Simulation summary

With r2SCAN+rVV10, we obtain for Zr4AsTe5 (P3m1) a K_0 of 40 GPa. With r²SCAN, we obtain for Mg3Ge9B36C (R3m) a crystal density of 3.76 g cm⁻³, an energy relative to the most stable decomposition products of 24 meV atom⁻¹ and a cohesive energy (E_coh) of 5.61 eV per atom. When CuCrSe2 (R3m) is measured, the volume is 18.89 Å³/atom (diffraction). Calculations on copper chromium diselenide (CuCrSe2) (R3m) with r²SCAN yield a volume of 19.1 Å3/atom. With r2SCAN+U, we obtain for Fe4CoZnO8 (F-43m) a crystal density of 5.23 g cm⁻³ and an energy relative to the most stable decomposition products of 6 meV atom⁻¹. In experiments on AlPO4 (phase not stated), the optical gap is 8.1 eV. With HSE, we obtain for aluminum orthophosphate (AlPO4) (I-4) a calculated band gap of 7.81 eV. With r²SCAN, we obtain for HoMn2Al2C (P4/mmm) a K_0 of 139 GPa. With r²SCAN, we obtain for Sc3Ni2Zn3 (P-62m) a shear modulus G of 33 GPa and a Young's modulus E of 88 GPa. With r²SCAN, we obtain for Zn2HgMg2S5 (I-4m2) a crystal density of 4.08 g cm⁻³, an energy relative to the most stable decomposition products of 35 meV atom⁻¹ and a cohesive energy (E_coh) of 3.22 eV per atom. With perturbation theory (r2SCAN), we obtain for ordered ZnTe0.5Se0.5 (I-42d) an ion-clamped dielectric constant passed to AMSET of 7.2. Calculations on Pd4Cu3 (C2/m) with r2SCAN, from the Fermi surface yield a directionally averaged Drude plasma energy of 4.01 eV. Calculations on InLuO3 (Ibca) (temperature: 300) with r²SCAN yield a lattice thermal conductivity κ_L in the c direction at 300 K from the phonon BTE with the r2SCAN functional of 9.72 W/(m·K). With r²SCAN, we obtain for PrAsO4 (I41/a) a formation energy of -2.56 eV per atom.